crystal & symmetry & case & experimental value & theory & remark & result \\
\hline
TaP & P63/mmc & - & - & r2SCAN & doubtful & mean Fermi velocity 3.918 10⁵ m/s \\
hcp Sc & P63/mmc & at 3 GPa & - & r2SCAN & - & resistivity times mean free path, ρλ (in the basal plane) 14.32 10⁻¹⁶ Ω m²; resistivity times mean free path, ρλ (along c) 5.002 10⁻¹⁶ Ω m² \\
TaMo$_2$ & I4/mmm, no. 139 & - & - & PET-OMAD-S (machine-learned potential) & without LO-TO splitting & highest zone-center phonon frequency 266 cm-1 \\
YSF & R$\bar{3}$m, no. 166 & - & - & PBE0@PBE & - & computed band gap 5.0 eV \\
AgI & Fm-3m & - & AgI (P6mm): volume 34.45 Å³/atom (diffraction) & SCAN & - & volume 28 Å³/atom \\
chalcopyrite AgInS2 & I-42d & - & band gap 1.87 eV (chalcopyrite, direct) & PBE0@PBE & - & computed smallest direct gap 2.079 eV \\
fluorite-type BaF$_2$ & - & - & smallest direct gap 11.0 eV (far-UV reflectance) & GW (G0W0 from PBE) & - & computed smallest direct gap 9.767 eV \\
GeSi$_3$ & R3m, no. 160 & - & Si0.75Ge0.25 (diamond-type random alloy, Fd-3m): highest zone-centre phonon 502 cm⁻¹ (film, 300 K, Raman scattering) & PBEsol & without LO-TO splitting & highest zone-center phonon frequency 491 cm-1 \\
TaSiC$_2$ & P3m1, no. 156 & - & - & PBEsol & - & elastic Debye temperature 513.0 K \\
CuGaS$_2$ & R$\bar{3}$m, no. 166 & - & - & vdW-DF-cx & - & formation energy -0.4 eV/atom \\
Cs$_2$SnBr$_4$Cl$_2$ & I4/mmm, no. 139 & - & - & optB88-vdW & - & energy of mixing from Cs2SnCl6 and Cs2SnBr6 in the Fm-3m structure 5.777 meV/atom \\
CsCl-type CoAl & - & - & - & LDA & - & volume 11 Å³/atom \\